{"formula": "PbFCl-type ZrOS", "case": "+1% biaxial strain in the (001) plane", "xc": "PBE", "cell volume per atom [Å³/atom]": 14.1, "measured": "unstrained ZrOS (P213): volume 15.40 Å³/atom (diffraction)"}
{"formula": "InTe", "sg": "R3m, #160", "xc": "HSE06@PBE", "computed direct gap Eg,dir [eV]": 0.710, "measured": "InTe (I4/mcm): band gap 0.22 eV (polycrystal, optical absorption)"}
{"formula": "Bi2Te3", "case": "isolated sheet", "xc": "r²SCAN", "remark": "without LO-TO splitting", "top zone-centre optical mode [cm⁻¹]": 147}
{"formula": "PtCo3Ge2Si2", "sg": "Pm, #6", "xc": "PBEsol", "cell volume per atom [Å³/atom]": 12.9}
{"formula": "MoRu2Ni", "sg": "P-6m2, #187", "xc": "PBE", "unit-cell parameter a [angstrom]": 2.736, "c-axis lattice parameter [angstrom]": 8.469, "mass per unit volume [g/cm³]": 10.79, "mean nearest-neighbour distance [angstrom]": 2.614}
{"formula": "GaAl5PSb4As", "sg": "Pm", "case": "-0.75% biaxial strain in the (100) plane", "xc": "PBE", "longest Al bond length in the first coordination shell [angstrom]": 2.705, "out-of-plane strain normal to (100) [%]": 0.483}
{"formula": "PbSiN2", "sg": "P3m1, #156", "xc": "MACE-MPA-0+D3(BJ) (machine-learned potential)", "formation energy [eV atom⁻¹]": -0.27}
{"formula": "YScIn2O6", "sg": "R3, #146", "xc": "MACE-MPA-0 (machine-learned potential)", "shear modulus (VRH average) [GPa]": 61.58, "aggregate Young's modulus Y (VRH) [GPa]": 162.7, "elastic tensor component C11 [GPa]": 257.2, "elastic tensor component C12 [GPa]": 130.8, "elastic tensor component C13 [GPa]": 102.0, "elastic tensor component C33 [GPa]": 199.2}